## tetragonal Al2Co3W (P4/mmm), +1.5% (001) biaxial strain, out-of-plane dimension fixed
AM05 results
density of states within about 0.2 eV of the Fermi level: 0.511 states/eV per atom
energy relative to the unstrained cell: 8.628 meV/atom
mean in-plane stress, positive in tension: 7.751 GPa

## CaGaH5 (P21), +2% biaxial strain in the (001) plane
DFT-HSE06 results
lowest optical phonon at the zone centre (negative if imaginary): 56.08 cm⁻¹

## NaScTiPbO6 (R3)
DFT-PBEsol results
energy of formation: -2.37 eV/atom

## rhombohedral AlZnAsS (R3m), under biaxial strain of +3% in the (10-10) plane
DFT-r2SCAN results
lattice constant c: 19.64 Å
density: 3.740 g/cm³
mean distance to the nearest neighbour: 2.384 Å
shortest distance from Al to its first shell of neighbours: 2.347 Å
longest distance from Al to its first shell of neighbours: 2.446 Å
strain normal to the (10-10) plane: -1.961 %

## tetragonal Sr2Se3 (I4_1md)
PET-OMat-S (machine-learned potential) results
elastic constant C44: 10.04 GPa
Poisson's ratio (Hill average): 0.317
longitudinal speed of sound in a polycrystal: 3.367 km/s
transverse speed of sound in a polycrystal: 1.744 km/s
elastic Debye temperature: 189.4 K

## rhombohedral PbVO2 (R-3m), under uniaxial strain of +2% in the [11-20] direction, other dimensions fixed
SevenNet-l3i5 (machine-learned potential) results
lowest optical phonon at the zone centre (negative if imaginary): 49.58 cm⁻¹

## cubic GaCo2Al (Fm-3m)
TPSS results
computed band gap: 0.00 eV

## tetragonal Au4Pd4Ge (I4/mmm)
rev-vdW-DF2 results
density of states within about 0.2 eV of the Fermi level: 0.408 states/eV per atom

## A15 Ta3Au (Pm-3n), +1% biaxial strain in the (001) plane
r2SCAN+SOC results
volume: 17.9 Å³/atom
expt.: unstrained Ta3Au (Pm-3n): volume 17.78 Å³/atom (diffraction)

## ScZrIr2 (P4/mmm)
DFT-PBEsol results
density of states within about 0.2 eV of the Fermi level: 0.525 states/eV per atom
mean Fermi velocity: 4.737 10⁵ m/s
Drude plasma energy (mean over directions): 5.455 eV
Drude plasma energy (in the basal plane): 4.325 eV
Drude plasma energy (along c): 7.202 eV
resistivity times mean free path, ρλ (mean over directions): 10.75 10⁻¹⁶ Ω m²

## rhombohedral CdPb3Se2Te2 (R3m)
DFT-r2SCAN results
lowest optical phonon at the zone centre (negative if imaginary): 32.98 cm⁻¹

## tetragonal ZnCa2Ba (P4/mmm)
MACE-MPA-0 (machine-learned potential) results
volume: 37.5 Å³/atom

## L12 Pt3Ag (Pm-3m), +0.8% uniaxial strain along [001]
LAK results
volume: 16.7 Å³/atom
expt.: unstrained Pt3Ag (Pm-3m): volume 14.83 Å³/atom (diffraction)

## rhombohedral HgNiBa2 (R3m)
PET-OMat-S (machine-learned potential) results
elastic constant C44: 1.99 GPa
Poisson's ratio (Hill average): 0.407
longitudinal speed of sound in a polycrystal: 2.067 km/s
transverse speed of sound in a polycrystal: 0.817 km/s
elastic Debye temperature: 81.29 K

## otavite (CdCO3) (R-3c)
TASK results
computed band gap: 4.72 eV

## tetragonal VLiBeO4 (I-4), under biaxial strain of +1.5% in the (100) plane
DD-RSH-CAM results
computed smallest direct gap: 7.535 eV

## SrCaHf2N4 (P4mm), +0.8% biaxial strain in the (001) plane
WC results
computed band gap: 1.49 eV

## Au3Ag4 (Immm), +1.2% uniaxial strain along [010]
DFT-PBEsol results
volume: 16.8 Å³/atom

## CaPtSi2 (P63/mmc)
AM05 results
energy of formation: -0.78 eV/atom

## W3Ir (Pm-3n)
SevenNet-0 (machine-learned potential) results
volume: 15.9 Å³/atom

## monoclinic AgAu2Ni (Cm)
MACE-MPA-0 (machine-learned potential) results
transverse speed of sound in a polycrystal: 1.510 km/s
elastic Debye temperature: 200.1 K

## monoclinic YSrO4 (Cm)
DFT-HSE06 results
remark: doubtful: a missing or small moment may come from starting with too little spin, or none; without LO-TO splitting
top optical phonon: 1225 cm-1

## monoclinic CdZnSr2O2Se2 (Cm)
DFT-PBEsol results
volume: 21.8 Å³/atom

## Al7As4Sb3 (R3m), on the lattice of Al7P4Sb3
DFT-PBEsol results
lowest optical phonon at the zone centre (negative if imaginary): 29.64 cm⁻¹

## monoclinic Tl2TeSeO6F2 (Pm)
DFT-r2SCAN results
mean electron mass: 0.62 m_e

## RuWO5 (Amm2)
SCAN results
density of states within about 0.2 eV of the Fermi level: 0.239 states/eV per atom

## Sc2GeO4 (R-3m)
r2SCAN+D3(BJ) results
energy of formation: -2.24 eV/atom

## cubic W3FeV4 (Im-3m), strained +3.6% in shear between [110] and [001]
PET-OMAD-S (machine-learned potential) results
remark: without LO-TO splitting
top optical phonon: 315 cm-1

## La2CuAl7 (P4mm)
DFT-r2SCAN results
resistivity from phonons at 300 K (in the basal plane): 30.94 μΩ cm
resistivity from phonons at 300 K (along c): 45.24 μΩ cm
electron-phonon coupling constant λ: 0.247
electrons' mean free path at 300 K: 10.43 nm

## orthorhombic ZnRhIr2 (Pmm2)
DFT-r2SCAN results
density of states within about 0.2 eV of the Fermi level: 0.836 states/eV per atom
mean Fermi velocity: 3.552 10⁵ m/s
Drude plasma energy (mean over directions): 5.167 eV
resistivity times mean free path, ρλ (mean over directions): 8.579 10⁻¹⁶ Ω m²

## Zr2WRh (P4/mmm)
DFT-HSE06 results
volume: 18.0 Å³/atom

## Sr4GeTeI2 (P2/m)
optB88-vdW results
volume: 38.8 Å³/atom